Calculated properties

TiSn2S3Se3 (space group P3m1) (-0.8% biaxial strain in the (0001) plane) was studied in LDA, where its near-Fermi-level density of states (DOS, window half-width ≈ 0.2 eV) equals 0.102 states/eV per atom.
Within GGA-PBEsol, HfTe₈W (space group P422) (remark: doubtful: it includes the strain energy of another functional's geometry) is found to have a formation enthalpy of -0.25 eV per atom.
CGeSn₂ (space group Pm) (pressurized to 6 GPa) was studied in r²SCAN, where its calculated energy band gap equals 0.00 eV.
GaF₃ (gallium fluoride) (space group R3̄c) was studied in GGA-PBEsol, where its bulk elastic modulus equals 42 GPa. Experiment gives GaF3 (R-3c) a bulk modulus of 28 GPa (powder, angle-dispersive X-ray diffraction up to 10 GPa).
CuNa₂P (space group Cmcm) (ε_[100] = +2.4%, uniaxial) was studied in PBEsol+D3(BJ), where its calculated energy band gap equals 0.61 eV.
Within GGA-PBE, B₂Dy₃Fe₄Ni₉ (space group P6/mmm) is found to have an atomic volume of 13.1 Å^3/atom.
vacancy-ordered double perovskite cesium hexachloroplatinate (space group Fm3̄m) was studied in r²SCAN, where its atomic volume equals 30.5 Å^3/atom. In the lab, Cs2PtCl6 (Fm-3m) shows a volume of 29.35 Å³/atom (diffraction).
Within r²SCAN, HfSe (space group P-6m2) is found to have a ρ_calc of 11.12 g/cm^3, a mean nearest-neighbor separation of 2.712 Å, a length of lattice vector a of 3.512 Å, a c lattice constant of 3.601 Å and a ⟨d_NN⟩ (Se site, 6-fold coordination) of 2.712 Å.
Nb2V2CN3 (space group Cm) (-3% uniaxial strain along [001]) was studied in r2SCAN+D3(BJ), where its near-Fermi-level density of states (DOS, window half-width ≈ 0.2 eV) equals 0.429 states/eV per atom.
NbO₈Ti₂Zr (space group P1̄) was studied in SevenNet-0 (machine-learned potential), where its atomic volume equals 11.8 Å^3/atom.
Within r²SCAN, Ag₃AsBi₂Se₆ (space group P3̄m1) (same cell size and shape as Ag₃Bi₂SbSe₆) (remark: doubtful) is found to have a near-Fermi-level density of states (DOS, window half-width ≈ 0.4 eV) of 0.062 states/eV per atom.
Within GGA-PBE, Al₁₁Ti₃W₂ (space group P4mm) (ε_[110] = -1.6%, uniaxial) is found to have a near-Fermi-level density of states (DOS, window half-width ≈ 0.4 eV) of 0.389 states/eV per atom.